DFT results

When the W-Ta-Mo compound W14TaMo (I-42m) is calculated with PBEsol, the atomic volume is 16.0 Å^3/atom.
When CuNiZn2Al8 (P422) is calculated with PET-OMat-S (machine-learned potential), the atomic volume is 15.3 Å^3/atom.
When rutile SnO2 (P42/mnm) is calculated with PET-OMat-S (machine-learned potential), the atomic volume is 12.6 Å^3/atom. In experiments on it, the volume is 11.92 Å³/atom (diffraction).
When the Nb-Ni-Al compound NbNiAl2 (I-4m2) is calculated with PBE, the atomic volume is 14.8 Å^3/atom.
When Li2Al2Si3GeO12 (P1) is calculated with SevenNet-0 (machine-learned potential), the atomic volume is 10.3 Å^3/atom.
We ran PET-OMat-S (machine-learned potential) on Ni2PAs (P-6m2) and found that its atomic volume is 13.4 Å^3/atom.
We ran PBEsol on Cs (Im-3m) and found that its atomic volume is 108.1 Å^3/atom. In experiments on it, the volume is 110.45 Å³/atom (5 K, diffraction).
We ran PET-MAD-S 1.6+D3(BJ) (machine-learned potential) on In2TeS (Cm) and found that its atomic volume is 30.6 Å^3/atom.